orthorhombic V₂Se₅ (Pbam) (at a pressure of 10 GPa) was studied in PBEsol, where its computed band-gap energy equals 0.00 eV.
Within HSE06@PBE, tetragonal Ca₂HfZrO₆ (P4/mmm) is found to have a computed direct gap Eg,dir of 5.681 eV.
Within SevenNet-0 (machine-learned potential), tetragonal TaRhRu₂ (P4/mmm) is found to have a GH of 40.19 GPa, a Young's modulus E in the Hill approximation of 114.9 GPa, an elastic stiffness coefficient c11 of 327.6 GPa, an elastic stiffness coefficient c12 of 233.9 GPa, an elastic stiffness coefficient c13 of 249.9 GPa and an elastic stiffness coefficient c33 of 324.8 GPa.
Within MACE-MPA-0 (machine-learned potential), WO3 (Cmcm) is found to have a mean atomic volume of 14.5 Å3/atom. In experiments on WO3 (P21/c), the volume is 13.24 Å³/atom (diffraction).
cubic Cs₃ScCl₆ (Fm-3m) (keeping the Rb₃ScCl₆ lattice) was studied in r2SCAN (remark: doubtful), where its hole effective mass (harmonic mean over directions) equals 3.303 m_e.
tetragonal Ag₂PdBr₄ (P4/mmm) was studied in PET-OMat-S (machine-learned potential) (remark: without LO-TO splitting), where its highest Γ-point phonon frequency equals 255 1/cm.
Within r2SCAN+rVV10, tetragonal SnGeO₂ (P4/nmm) is found to have a computed band-gap energy of 0.86 eV.
Within MACE-MPA-0 (machine-learned potential), ZrPtP2Cl2 (P2/m) (remark: without LO-TO splitting) is found to have a highest Γ-point phonon frequency of 349 1/cm.